Simulation summary

HSE06@PBE run on orthorhombic germanium monosulfide, ε = +2% along [010], all other strain components zero finished: computed band gap = 1.84 eV [measured: unstrained GeS (Pnma): band gap = 1.59 eV (single crystal, room-temperature absorption)]
PET-OMAD-S (machine-learned potential) run on Ruddlesden-Popper strontium orthostannate (space group #139), biaxial ε∥ = -1.6%, (110) plane finished: energy relative to the unstrained cell = 5.488 meV/atom, mean in-plane stress, positive in tension = -3.811 GPa
PBE run on ZrOHCl (space group Pmm2) finished: density of states within about 0.2 eV of the Fermi level = 0.577 states/eV per atom, mean Fermi velocity = 2.175 10⁵ m/s
HSE06 run on InAlPSb (space group #25), biaxial ε∥ = +0.75%, (010) plane finished: computed smallest direct gap = 0.843 eV